Calculated properties

PBEsol gives Re2CoGa in Fm-3m (remark: doubtful) a mean Fermi velocity of 2.339 10⁵ m/s. PBEsol gives MgSnO3 in R32 (+1.2% uniaxial strain along [11-20]) a mean transverse strain of -0.343 %. BLYP gives a 2D form of HfSe2 (biaxial strain ε∥ = +1%) an energy relative to the unstrained cell of 2.385 meV/atom and a mean in-plane stress, positive in tension of 0.970 N/m. HSE06 gives monoclinic Cd4Hg4S7Se in Pm a calculated band gap of 1.10 eV. PBE+rVV10L gives rhombohedral CdZnTe2 in R3m (under biaxial strain of -1% in the (0001) plane) a mean electron effective mass of 0.06 electron masses. PET-OMAD-S (machine-learned potential) gives orthorhombic Pd5PtGe3 in Amm2 (under biaxial strain of -3% in the (001) plane) a volume of 14.6 Å³ per atom. HSE06@PBE predicts that rock-salt PbTe has a calculated smallest direct gap of 1.143 eV. In experiments on it, the smallest direct gap is 0.32 eV (rocksalt, 300 K, direct). rev-vdW-DF2 gives zinc-blende InP in F-43m (+2% biaxial strain in the (001) plane, other dimensions held) (remark: without LO-TO splitting) a highest zone-center phonon frequency of 274 cm⁻¹. Experiment gives unstrained InP (zincblende, F-43m) a highest zone-centre phonon of 308.2 cm⁻¹ (4.2 K, quoted from earlier work). PBE+D3(BJ) predicts that hexagonal WMoO4 in P-6m2 (ε = +1% along [1-100], all other strain components zero) has a lowest optical phonon at the zone centre (negative if imaginary) of 23.44 cm⁻¹. PBE gives Ag in Im-3m a density of 9.996 g/cm³, a mean distance to the nearest neighbour of 2.855 Å, a lattice constant a of 3.297 Å and a mean distance from the Ag site to its 8 nearest neighbours of 2.855 Å. Measurements on Ag (Fm-3m) find a density of 10.5 g/cm³ (bulk). r²SCAN gives cubic PbTiO3 in Pm-3m (Pmmm prior to relaxation) a calculated smallest direct gap of 1.951 eV. PBEsol predicts that orthorhombic Cs2LiVS4 in Fddd (ε = +2.4% along [010], all other strain components zero) has a hole mass (harmonic mean over directions) of 2.176 m_e, an energy relative to the unstrained cell of 0.963 meV/atom and a uniaxial stress, positive in tension of 0.508 GPa. MACE-MPA-0 (machine-learned potential) predicts that monoclinic HfTaC2 in P2/m has a volume of 11.8 Å³ per atom. PBEsol gives rhombohedral perovskite KNbO3 (ε_[11-20] = +1%, uniaxial) a volume of 12.9 Å³ per atom. When unstrained KNbO3 (P4mm) is measured, the volume is 12.98 Å³/atom (diffraction). PBEsol predicts that tetragonal SrCaTi2O6 in I-42m (under biaxial strain of -3% in the (001) plane) has a hole mass (harmonic mean over directions) of 0.850 m_e, an energy relative to the unstrained cell of 21.69 meV/atom and a mean in-plane stress, positive in tension of -10.40 GPa. PBE+D3(BJ) gives cubic BaCl2 in Fm-3m (ε = +1.5% along [001], all other strain components zero) a mean electron effective mass of 0.35 electron masses. PBE gives rhombohedral Ga2CS in R3m (ε_[0001] = +1%, uniaxial) a lattice constant a of 3.508 Å, a lattice constant c of 18.83 Å, a density of 4.556 g/cm³, a mean distance to the nearest neighbour of 2.088 Å, a shortest distance from Ga to its first shell of neighbours of 1.972 Å and a longest distance from Ga to its first shell of neighbours of 2.054 Å. GW (G0W0 from LDA) predicts that wurtzite AlP in P63mc has a calculated smallest direct gap of 3.225 eV. As measured, AlP (F-43m) has a smallest direct gap of 3.62 eV. PBE+U gives Zn3V2O8 in Cmce a net magnetic moment of 0.00 μB per atom. r²SCAN gives trigonal Ti3W2Cu5 in P3m1 (at 10 gigapascals) a lattice constant a of 2.673 Å, a density of 10.19 g/cm³, a mean distance to the nearest neighbour of 2.586 Å and a mean distance from the W site to its 12 nearest neighbours of 2.790 Å. PET-OMat-S (machine-learned potential) gives rhombohedral MgZnO2 in R-3m (under biaxial strain of -1.5% in the (0001) plane) a lowest optical phonon at the zone centre (negative if imaginary) of 160.5 cm⁻¹. MACE-MPA-0 (machine-learned potential) gives HfZr2TiO8 in I-42m (-3% biaxial strain in the (110) plane) a lowest optical phonon at the zone centre (negative if imaginary) of 43.67 cm⁻¹. PBEsol gives hexagonal ScNbAs2 in P-6m2 (at 10 gigapascals) a lattice constant a of 3.554 Å, a lattice constant c of 12.65 Å, a density of 6.906 g/cm³, a mean distance to the nearest neighbour of 2.568 Å, a shortest distance from Sc to its first shell of neighbours of 2.566 Å and a longest distance from Sc to its first shell of neighbours of 2.637 Å. HSE03 gives monoclinic CrTaN2 in Cm (lattice fixed to that of CrMoN2) a net magnetic moment of 0.37 μB per atom.